{"compound": "wurtzite CdTe", "space_group": "P63mc", "method": "DFT (LDA)", "elastic constant C33 [GPa]": 76.11, "elastic constant C44 [GPa]": 11.33, "Poisson's ratio (Hill average)": 0.369, "longitudinal speed of sound in a polycrystal [km/s]": 3.288, "transverse speed of sound in a polycrystal [km/s]": 1.500, "elastic Debye temperature [K]": 156.6, "measured": "CdTe (F-43m): longitudinal speed of sound 3.08 km/s, Debye temperature 160 K (calorimetric, limit T to 0 K); CdTe (zincblende, F-43m): Poisson's ratio 0.41, transverse speed of sound 1.7 km/s (300 K)"}
{"compound": "trigonal PdCs2C2", "space_group": "P-3m1", "method": "DFT (LDA)", "elastic constant C33 [GPa]": 252.3, "elastic constant C44 [GPa]": 4.38, "Poisson's ratio (Hill average)": 0.335}
{"compound": "rhombohedral SiC", "space_group": "R-3m", "method": "DFT-PBE", "elastic constant C33 [GPa]": 484.0, "elastic constant C44 [GPa]": 119.0}
{"compound": "hexagonal GaN", "method": "DFT-PBE", "elastic constant C33 [GPa]": 353.8, "elastic constant C44 [GPa]": 89.24, "Poisson's ratio (Hill average)": 0.245, "Vickers hardness (empirical estimate) [GPa]": 15.77, "longitudinal speed of sound in a polycrystal [km/s]": 7.238, "transverse speed of sound in a polycrystal [km/s]": 4.204, "measured": "C33 398 GPa (single crystal, 300 K), C44 101 GPa (wurtzite), Poisson's ratio 0.183 (298 K), Knoop hardness 10.8 GPa (wurtzite, 300 K), longitudinal speed of sound 8 km/s (wurtzite), transverse speed of sound 4.44 km/s (from the single-crystal elastic constants)"}
{"compound": "hP12-WB2", "method": "r2SCAN+rVV10", "elastic constant C33 [GPa]": 715.0, "elastic constant C44 [GPa]": 244.5, "Poisson's ratio (Hill average)": 0.217, "longitudinal speed of sound in a polycrystal [km/s]": 7.249, "transverse speed of sound in a polycrystal [km/s]": 4.357, "elastic Debye temperature [K]": 687.4}
{"compound": "trigonal Cd3H4O5", "space_group": "P-3m1", "method": "PBEsol+D3", "elastic constant C33 [GPa]": 125.4, "elastic constant C44 [GPa]": 13.83, "Poisson's ratio (Hill average)": 0.377}
{"compound": "tetragonal NbN", "space_group": "I41md", "method": "DFT-r2SCAN", "elastic constant C33 [GPa]": 646.2, "elastic constant C44 [GPa]": 221.1, "Poisson's ratio (Hill average)": 0.203, "longitudinal speed of sound in a polycrystal [km/s]": 8.978, "transverse speed of sound in a polycrystal [km/s]": 5.478, "elastic Debye temperature [K]": 813.1, "measured": "NbN (hexagonal epsilon-NbN, P63/mmc): Poisson's ratio 0.272 (ceramic, 300 K, ultrasonic interferometry), longitudinal speed of sound 8.77 km/s (ceramic, 300 K, ultrasonic interferometry), transverse speed of sound 4.91 km/s (ceramic, 300 K, ultrasonic interferometry), Debye temperature 738 K (ceramic, 300 K, from elastic constants, ultrasonic interferometry)"}
{"compound": "rhombohedral Zn3Cd2Se2Te3", "space_group": "R3m", "method": "DFT-PBE", "elastic constant C33 [GPa]": 80.16, "elastic constant C44 [GPa]": 16.22, "Poisson's ratio (Hill average)": 0.311, "longitudinal speed of sound in a polycrystal [km/s]": 3.542, "transverse speed of sound in a polycrystal [km/s]": 1.853, "elastic Debye temperature [K]": 199.5}
{"compound": "tetragonal TaAlCa2O6", "space_group": "P4/mmm", "method": "DFT-PBE", "elastic constant C33 [GPa]": 293.6, "elastic constant C44 [GPa]": 83.62, "Poisson's ratio (Hill average)": 0.256, "longitudinal speed of sound in a polycrystal [km/s]": 7.642, "transverse speed of sound in a polycrystal [km/s]": 4.377, "elastic Debye temperature [K]": 634.6}
{"compound": "AsPSeTe2", "space_group": "R3m", "method": "PBE+D3(BJ)", "elastic constant C33 [GPa]": 51.62, "elastic constant C44 [GPa]": 28.28, "Poisson's ratio (Hill average)": 0.224, "longitudinal speed of sound in a polycrystal [km/s]": 3.788, "transverse speed of sound in a polycrystal [km/s]": 2.260, "elastic Debye temperature [K]": 257.0}
{"compound": "rhombohedral RbAsF6", "space_group": "R-3", "system": "constrained to the KAsF6 lattice", "method": "DFT-PBE", "elastic constant C33 [GPa]": 52.24, "elastic constant C44 [GPa]": 5.28, "Poisson's ratio (Hill average)": 0.302, "longitudinal speed of sound in a polycrystal [km/s]": 2.889, "transverse speed of sound in a polycrystal [km/s]": 1.538, "elastic Debye temperature [K]": 205.2}
{"compound": "trigonal CuAgI2", "space_group": "P3m1", "method": "GFN1-xTB (tight binding)", "elastic constant C33 [GPa]": 77.71, "elastic constant C44 [GPa]": 10.12}
{"compound": "InGaAlN3", "space_group": "P3m1", "method": "DFT-PBEsol", "elastic constant C33 [GPa]": 360.4, "elastic constant C44 [GPa]": 66.85, "Poisson's ratio (Hill average)": 0.289, "Vickers hardness (empirical estimate) [GPa]": 12.44, "longitudinal speed of sound in a polycrystal [km/s]": 7.002, "transverse speed of sound in a polycrystal [km/s]": 3.811}
{"compound": "trigonal PtRb2C2", "space_group": "P-3m1", "method": "DFT-PBE", "elastic constant C33 [GPa]": 297.8, "elastic constant C44 [GPa]": 5.07, "Poisson's ratio (Hill average)": 0.301}
{"compound": "trigonal Te", "method": "r2SCAN+D4", "elastic constant C33 [GPa]": 68.87, "elastic constant C44 [GPa]": 30.49, "Poisson's ratio (Hill average)": 0.218, "longitudinal speed of sound in a polycrystal [km/s]": 2.598, "transverse speed of sound in a polycrystal [km/s]": 1.560, "elastic Debye temperature [K]": 157.6, "measured": "C33 71.7 GPa (single crystal), C44 31.3 GPa (single crystal, 295 K, sound velocity), Poisson's ratio 0.33 (hexagonal), longitudinal speed of sound 2610 m/s, transverse speed of sound 1.41 km/s (polycrystal, 98% dense, ultrasonic pulse-echo), Debye temperature 153 K (trigonal)"}
{"compound": "chalcopyrite AgGaS2", "space_group": "I-42d", "method": "DFT (LDA)", "elastic constant C33 [GPa]": 93.31, "elastic constant C44 [GPa]": 28.31, "Poisson's ratio (Hill average)": 0.367, "longitudinal speed of sound in a polycrystal [km/s]": 4.739, "transverse speed of sound in a polycrystal [km/s]": 2.171, "elastic Debye temperature [K]": 266.2, "measured": "C33 75.8 GPa (chalcopyrite, Brillouin scattering), C44 24.1 GPa (chalcopyrite, Brillouin scattering), Poisson's ratio 0.37, Debye temperature 255 K (T -> 0 K)"}
{"compound": "trigonal Ga4Te2SeS", "space_group": "P3m1", "method": "DFT (LDA)", "elastic constant C33 [GPa]": 30.03, "elastic constant C44 [GPa]": 8.89, "Poisson's ratio (Hill average)": 0.270}
{"compound": "Pb2STe", "space_group": "R-3m", "method": "DFT (LDA)", "elastic constant C33 [GPa]": 79.77, "elastic constant C44 [GPa]": 52.62, "Poisson's ratio (Hill average)": 0.254, "longitudinal speed of sound in a polycrystal [km/s]": 3.438, "transverse speed of sound in a polycrystal [km/s]": 1.975, "elastic Debye temperature [K]": 214.9}
{"compound": "BaBi2Pb", "space_group": "P4/mmm", "method": "r2SCAN+rVV10", "elastic constant C33 [GPa]": 67.74, "elastic constant C44 [GPa]": 25.79, "Poisson's ratio (Hill average)": 0.315, "longitudinal speed of sound in a polycrystal [km/s]": 2.627, "transverse speed of sound in a polycrystal [km/s]": 1.366, "elastic Debye temperature [K]": 141.4}
{"compound": "wurtzite ZnSe", "space_group": "P63mc", "method": "DFT (LDA)", "elastic constant C33 [GPa]": 123.8, "elastic constant C44 [GPa]": 20.69}
{"compound": "tetragonal AlGaP2", "space_group": "P-4m2", "system": "constrained to the GaAlAs2 lattice", "method": "DFT-PBE", "elastic constant C33 [GPa]": 87.61, "elastic constant C44 [GPa]": 50.31}
{"compound": "tetragonal Ga2MgGeN4", "space_group": "I-4", "method": "DFT-PBEsol", "elastic constant C33 [GPa]": 252.2, "elastic constant C44 [GPa]": 134.7}
{"compound": "wurtzite AlP", "space_group": "P63mc", "method": "DFT-PBE", "elastic constant C33 [GPa]": 168.8, "elastic constant C44 [GPa]": 37.53}
{"compound": "α-quartz SiO2", "space_group": "P3221", "method": "DFT-PBE", "elastic constant C33 [GPa]": 88.38, "elastic constant C44 [GPa]": 53.43, "Poisson's ratio (Hill average)": 0.035, "longitudinal speed of sound in a polycrystal [km/s]": 5.948, "transverse speed of sound in a polycrystal [km/s]": 4.128, "elastic Debye temperature [K]": 562.2, "measured": "C33 107.2 GPa (alpha quartz, single crystal), C44 58.2 GPa (α-quartz, single crystal, constant electric field), Poisson's ratio 0.08 (quartz, isotropic mean value for mineral), longitudinal speed of sound 6.06 km/s (quartz, isotropic polycrystalline average), transverse speed of sound 4.09 km/s (295 K, Voigt-Reuss-Hill average of measured elastic constants), Debye temperature 567 K (from elastic constants, from Voigt-Reuss-Hill speeds of measured elastic constants)"}
{"compound": "tetragonal BAlP2", "space_group": "P-4m2", "method": "DFT-PBE", "elastic constant C33 [GPa]": 230.6, "elastic constant C44 [GPa]": 89.13}
{"compound": "tetragonal MgKSb", "space_group": "P4/nmm", "method": "DFT (LDA)", "elastic constant C33 [GPa]": 43.35, "elastic constant C44 [GPa]": 12.17, "Poisson's ratio (Hill average)": 0.252, "longitudinal speed of sound in a polycrystal [km/s]": 3.856, "transverse speed of sound in a polycrystal [km/s]": 2.221, "elastic Debye temperature [K]": 236.6}
{"compound": "trigonal Ga2InN3", "space_group": "P3m1", "method": "DFT-PBEsol", "elastic constant C33 [GPa]": 345.9, "elastic constant C44 [GPa]": 65.87, "Poisson's ratio (Hill average)": 0.291, "Vickers hardness (empirical estimate) [GPa]": 11.97, "longitudinal speed of sound in a polycrystal [km/s]": 6.458, "transverse speed of sound in a polycrystal [km/s]": 3.505}
{"compound": "tetragonal ZnBaAsF", "space_group": "P4/nmm", "method": "DFT-PBE", "elastic constant C33 [GPa]": 67.75, "elastic constant C44 [GPa]": 19.93, "Poisson's ratio (Hill average)": 0.292, "longitudinal speed of sound in a polycrystal [km/s]": 3.787, "transverse speed of sound in a polycrystal [km/s]": 2.052, "elastic Debye temperature [K]": 243.6, "measured": "Debye temperature 292 K (polycrystal, calorimetric, T^3 term of the low-temperature specific heat)"}
{"compound": "anti-La2O3-type Mg3Sb2", "method": "DFT-r2SCAN", "elastic constant C33 [GPa]": 86.19, "elastic constant C44 [GPa]": 15.84, "Poisson's ratio (Hill average)": 0.318, "longitudinal speed of sound in a polycrystal [km/s]": 4.223, "transverse speed of sound in a polycrystal [km/s]": 2.183, "elastic Debye temperature [K]": 245.1, "measured": "longitudinal speed of sound 3.794 km/s (polycrystal, resonant ultrasound spectroscopy), transverse speed of sound 1.984 km/s (polycrystal, resonant ultrasound spectroscopy), Debye temperature 241 K (single crystal, calorimetric, T^3 term of low-temperature heat capacity)"}
{"compound": "ZrWS3Se", "space_group": "P3m1", "method": "GFN1-xTB (tight binding)", "remark": "doubtful: it relaxed to a cell whose proportions differ from the given one's by over 8%", "elastic constant C33 [GPa]": 80.04, "elastic constant C44 [GPa]": 8.31}
{"compound": "Nb2SeTe3", "space_group": "P3m1", "method": "rev-vdW-DF2", "elastic constant C33 [GPa]": 48.65, "elastic constant C44 [GPa]": 4.73, "Poisson's ratio (Hill average)": 0.320}
{"compound": "rhombohedral Mg", "space_group": "R-3m", "method": "DFT-PBEsol", "elastic constant C33 [GPa]": 67.64, "elastic constant C44 [GPa]": 18.28, "Poisson's ratio (Hill average)": 0.277, "longitudinal speed of sound in a polycrystal [km/s]": 5.985, "transverse speed of sound in a polycrystal [km/s]": 3.323, "elastic Debye temperature [K]": 390.2, "measured": "Mg (P63/mmc): Poisson's ratio 0.291 (293 K, isotropic aggregate), longitudinal speed of sound 5.77 km/s (polycrystal, 295 K), Debye temperature 406 K; Mg (phase not stated): transverse speed of sound 3.05 km/s (polycrystal, drawn and annealed)"}